Simulation summary

[SevenNet-0 (machine-learned potential)] Ag₂LaO₂SbSe₂ in P4mm: softest optical mode frequency at q = 0 (negative if unstable) = -64.69 1/cm
[PBEsol] calcium metastannate in P4/mbm: strong-absorption onset (α = 10 μm⁻¹) = 3.753 eV, 589 nm reflectivity = 14.29 %, RI at 589 nm = 2.216, absorption index k at 589 nm = 0.000, RI at 193 nm = 2.448, absorption index k at 193 nm = 1.167
[HSE06] Cs3RbOI2 in Immm, -1% biaxial strain in the (001) plane: calculated band gap = 1.95 eV
[PBEsol+D3(BJ)] HgLi₂Se₄Si in Aem2: mh* (harmonic average over directions) = 0.903 m_e
[HSE06] AgAl₈Ir₂Ni₂Pt₃ in Amm2 (remark: doubtful: it includes the strain energy of another functional's geometry): formation energy = -0.86 eV per atom
[HSE06+D3(BJ)] C5H5Br2N in Pca21, at 6 GPa: mean atomic volume = 10.3 A^3/atom; vs experiment: C5H5Br2N (Pca21) at ambient pressure: volume = 13.59 Å³/atom (293 K, diffraction)
[r²SCAN] Ag₂AuSb₄ in C2/m, -0.5% (001) biaxial strain: calculated band gap = 0.00 eV
[PBEsol] germanium(IV) oxide in Pbca: calculated band gap = 1.99 eV; vs experiment: GeO2 (rutile, P42/mnm): band gap = 4.68 eV
[r²SCAN] AlAu₂Ti in P4/mmm: cell parameter a = 3.076 angstrom, length of lattice vector c = 6.965 angstrom, density ρ = 11.81 g cm⁻³, mean nearest-neighbor separation = 2.751 angstrom
[HSE06] CuRuTi in I4mm: calculated band gap = 0.00 eV
[r²SCAN] thortveitite-type magnesium diarsenate in C2/m, +1% uniaxial strain parallel to [010]: calculated band gap = 4.14 eV
[PBEsol] Ga₂InN₆Sc₃ in Amm2: mean atomic volume = 12.7 A^3/atom
[HSE06+BSE] O₈P₂Zn₃ in Cmce: refractive index at 589 nm including excitonic effects = 1.792
[optB86b-vdW] C₂H₈ClN₅O in P1̄, -1.5% uniaxial strain parallel to [001]: calculated band gap = 4.33 eV
[LDA] BeRbSb in P6₃/mmc: calculated direct band gap = 0.584 eV
[r²SCAN] GdCuSi in P4/nmm: mean atomic volume = 18.6 A^3/atom
[r²SCAN] CsMgNaPb in Ama2, -0.75% uniaxial strain parallel to [001]: cell parameter a = 6.724 angstrom, length of lattice vector b = 9.075 angstrom, length of lattice vector c = 10.90 angstrom, density ρ = 3.868 g cm⁻³, mean nearest-neighbor separation = 3.232 angstrom, minimum first-shell distance around Pb = 2.829 angstrom
[CHGNet 0.3.0 (machine-learned potential)] Ruddlesden–Popper O₇Sr₃V₂ in I4/mmm, P = 1.5 GPa: mean atomic volume = 12.8 A^3/atom
[PBEsol] CdTa₂ in I4/mmm: mean atomic volume = 18.4 A^3/atom
[r²SCAN] Co2Ag2Ir3 in Cm, +0.8% biaxial strain in the (001) plane: calculated band gap = 0.00 eV
[r²SCAN+D4] Al₂C₆Cl₁₀N₂S₄ in P1̄, -1% uniaxial strain parallel to [001]: mean atomic volume = 22.0 A^3/atom; vs experiment: unstrained Al2C6Cl10N2S4 (P-1): volume = 22.63 Å³/atom (293 K, diffraction)
[PET-OMAD-S (machine-learned potential)] Br₄PbTl₂ in C2/m: mean atomic volume = 35.0 A^3/atom
[r²SCAN] fluorite-type platinum dialuminide: cell parameter a = 5.901 angstrom, density ρ = 8.050 g cm⁻³, mean nearest-neighbor separation = 2.555 angstrom, minimum first-shell distance around Pt = 2.555 angstrom, largest Pt–ligand distance in the first coordination shell = 2.555 angstrom; vs experiment: a = 5.922 Å (cubic), density = 7.963 g/cm³ (X-ray)
[PBEsol] Pb₅Se₂Te₃ in Immm: mean atomic volume = 31.4 A^3/atom
[mTASK] Ba3ZnAs2O in P4/mmm, at 2 GPa: strong-absorption onset (α = 10 μm⁻¹) = 2.914 eV, 589 nm reflectivity = 17.57 %, RI at 589 nm = 2.443, absorption index k at 589 nm = 0.042, RI at 193 nm = 1.934, absorption index k at 193 nm = 1.095
[rVV10] Ge₄TaZr₅ in P4/m, +2% (001) biaxial strain (remark: doubtful: the k-mesh, or the interpolation on it, may be too coarse): DOS near EF (about ±0.2 eV) = 0.658 states/eV per atom
[CHGNet 0.3.0 (machine-learned potential)] delafossite silver gallate in R3̄m: mean atomic volume = 12.6 A^3/atom; vs experiment: AgGaO2 (Pna21): volume = 13.59 Å³/atom (293 K, diffraction)
[LDA+SOC] diiron silicide in P3̄m1, -1.6% uniaxial strain parallel to [0001]: magnetic moment per atom = 0.64 μB per atom
[SevenNet-l3i5 (machine-learned potential)] Cu₂Ir₄TiZr in P4/mmm, P = 4 GPa (remark: doubtful: it relaxed to a cell whose proportions differ from the given one's by over 8%): mean atomic volume = 14.7 A^3/atom
[PBEsol] IrO₁₂Y₆ in R3̄, +4.5% uniaxial strain parallel to [0001]: mean atomic volume = 13.5 A^3/atom
[r²SCAN] CrPt5 in Pm, on the lattice of CrAu5: magnetic moment per atom = 0.00 μB per atom
[r²SCAN+D3(BJ)] xenon in P6₃/mmc, P = 3 GPa (remark: without LO-TO splitting): highest optical phonon frequency at Γ = 89 1/cm